Computed values

Compound	Space group	Method	ΔE$_f$ [eV atom⁻¹]	experiment
molybdenum sulfide (Mo$_2$S$_3$)	P2$_1$/m, No. 11	vdW-DF2	-0.71	formation enthalpy = -102 kcal/mol, or -0.8846 eV/atom (298 K)
Mn2O3	Pbca	BEEF-vdW, with its ensemble's spread	-1.73	formation enthalpy = -958 kJ/mol (orthorhombic)
trigonal LiNbO$_3$	-	revPBE	-2.43	formation enthalpy = -1365.2 kJ/mol, or -2.8299 eV/atom (hexagonal, 298 K)
La$_2$O$_2$(SO$_4$)	C2/c, No. 15	r2SCAN meta-GGA	-2.96	-
AlB2-type MnB$_2$	-	RPBE	-0.31	formation enthalpy = -63.4 kJ/mol (at 298 K, by high-temperature solution calorimetry)
gold iodide (AuI)	P4$_2$/ncm, No. 138	PET-OMATPES (a learned potential that was trained on r²SCAN), at its own relaxed structure and not DFT's	-0.09	formation enthalpy = 0 eV/atom (298 K)
double perovskite Ba$_2$MgWO$_6$	-	r2SCAN meta-GGA	-2.97	-
rocksalt BaS	-	vdW-DF2	-2.37	formation enthalpy = -111.2 kcal/mol (291 K)